Compound, Space group, Case, Method, Remark, Result, observed
Cr8Co, I4/mmm, -, SevenNet-l3i5 (machine-learned potential), -, Voigt–Reuss–Hill shear modulus 72.18 GPa; VRH Young's modulus 194.6 GPa; elastic stiffness c11 275.9 GPa; elastic stiffness c12 181.1 GPa; elastic stiffness c13 183.3 GPa; elastic stiffness c33 268.3 GPa, -
MnAl12, Im-3, -, PBEsol+DMFT, -, largest persistent d-electron local moment in the paramagnet 0.230 Bohr magnetons; instantaneous d-shell moment (maximum over sites) 1.953 Bohr magnetons, -
Ba2SrMg3O6, C2, -, LAK, -, mean atomic volume 16.7 A^3/atom, -
YScGe2, Pmc21, "point defect Sc_Y^×, supercell of 32 atoms", DFT-LDA, -, mean density of states in a window of roughly ±0.4 eV centred on EF 0.526 states/eV per atom, -
Hf6MnAs2, P31m, "point defect V_Hf^× (14-fold site), pure-element reservoirs, 27-atom supercell", HSE06 hybrid DFT, doubtful: it includes the strain energy of another functional's geometry, E_f 1.62 eV, -
FeCo8Ni3, P-31m, "(10-10) surface plane, 3.7 Å thick layer", HSE06 hybrid DFT, "doubtful: the run may have ended in a false, metastable or unconverged electronic or spin state", mean density of states in a window of roughly ±0.2 eV centred on EF 0.214 states/eV per atom; spin polarisation near the Fermi level -3.59 %, -
NbRh2Al3, -, "(110)-oriented film, thickness: approx. 8 Å, indexing: ordered cell, substitution: Ag for outermost Al", r2SCAN meta-GGA, -, calculated VBM–CBM gap 0.00 eV, -
ZrIrNiAl, F-43m, "point defect Tl_Al, substitution level 1/8", r2SCAN meta-GGA, -, length of lattice vector a 6.262 Å; mean dopant-site bond length (CN = 8) 2.831 Å; relative change in mean atomic volume 1.524 %, -
CrAl3, -, "(0001)-oriented film, ≈9-Å-thick layer", HSE12s, doubtful, WF 4.23 eV, -
TiMnCu4In2, P4/mmm, "point defect Zr_Ti, substitution level 1/4", DFT (PBEsol), -, substitutional energy -0.25 eV, -
IrCo2Ni, P-6m2, -, DFT (PBEsol), -, ΔEf 0.08 eV atom⁻¹, -
thorium(IV) sulfide, Fm-3m, "(311) surface plane, 11.9 Å thick layer", r2SCAN meta-GGA, -, EA 3.11 eV, -
CaLaZnIn, -, "(110)-oriented film, about 8 Å thick, with strontium in place of the outermost calcium", GAM, -, WF 2.99 eV, -
Sc2Ru3Ni, R-3m, "point defect O_i^×, pure-element reservoirs, 24-atom supercell", HSE06 hybrid DFT, doubtful: it includes the strain energy of another functional's geometry, E_f -1.37 eV, -
PbSn2SSe2, I4/mmm, "point defect V_Sn^×, supercell of 30 atoms", SCAN+rVV10, "doubtful: the cells may differ in a second way, such as a distortion that only some of them made, so their differences needn't come from the stated change", calculated largest spacing between adjacent energy levels near the Fermi level 0.257 eV; calculated energy separation between the highest filled and lowest empty states 0.000 eV, -
MgWO4, C2/c, "sheet, 1 layer", HSE06+D3, -, calculated VBM–CBM gap 5.78 eV, "bulk MgWO4 (wolframite, monoclinic, P2/c): band gap = 4.06 eV"
RuNi2Al3, P-3m1, "point defect Si_Al (next to 6 Ni and 2 Ru), substitution level 1/18", r2SCAN meta-GGA, -, substitutional energy 0.46 eV, -
AgNiSO4F, P-1, "point defect V_O^× (site 2 of 4), supercell of 32 atoms", DFT (PBEsol), -, net spin magnetization integrated over the cell 0.000 Bohr magnetons; largest local spin magnetic moment μ_spin 1.595 Bohr magnetons, -
Cr4Ni, Fmmm, "(001) surface plane, 9.9 Å thick layer", DFT (PBEsol), -, calculated VBM–CBM gap 0.00 eV, -
Ru3RhAl4, I4/mmm, "(100) surface plane, 4.2 Å thick layer", HISS, -, calculated VBM–CBM gap 0.00 eV, -
Zr4Se3S, I4mm, -, MACE-MPA-0 (machine-learned potential), -, ΔEf -1.27 eV atom⁻¹, -
TaRuCu2, I4/mmm, "(100) surface, 5.4 Å film", r2SCAN+SOC, -, γ_surf 2.82 J/m^2, -
RbSnTe2S, P-1, -, PET-MAD-S 1.6 (machine-learned potential), -, mean atomic volume 37.3 A^3/atom, -
ScHf2Rh4Zn, R-3m, "(10-10) surface, 3.9 Å film", r2SCAN meta-GGA, -, mean nearest-neighbour distance 2.534 Å; film thickness (nucleus to nucleus) 3.062 Å; min. internuclear distance 2.361 Å, -
Pt4NiCo5, Cmmm, -, PET-OMat-S (machine-learned potential), -, ΔEf -0.08 eV atom⁻¹, -
Li2RuBr6, P-31m, "sheet, 2 layers", r2SCAN+D3(BJ)-ATM, "doubtful: the run may have ended in a false, metastable or unconverged electronic or spin state", cleavage energy 0.18 J/m^2, -
Ca3SiO4Br2, P-1, "(010) surface plane, 14.6 Å thick layer", HSE06 hybrid DFT, doubtful: it includes the strain energy of another functional's geometry, γ_surf 0.45 J/m^2, -
Ta4Mo, R-3m, "(0001) surface, 4.7 Å film", r2SCAN meta-GGA, -, γ_surf 3.33 J/m^2, -
Rb2NaP, P63/mmc, "(10-10) surface plane, 4.6 Å thick layer", BLYP, -, WF 0.62 eV, -
Hf2NiAsP, P63/mmc, "(10-10) surface plane, 13.0 Å thick layer", DFT (PBEsol), -, γ_surf 2.06 J/m^2, -
RhNiAl2, P4/mmm, "neutral Rh-on-Al antisite (site 1 of 2), 24-atom cell", HSE06 hybrid DFT, "doubtful: the average over energy may be far from the value at the Fermi level itself, and can even change the other way", mean density of states in a window of roughly ±0.4 eV centred on EF 0.353 states/eV per atom, -
MgPt2Si2, C2/m, "point defect V_Pt^×, supercell of 30 atoms", HSE06 hybrid DFT, -, mean density of states in a window of roughly ±0.4 eV centred on EF 0.238 states/eV per atom, -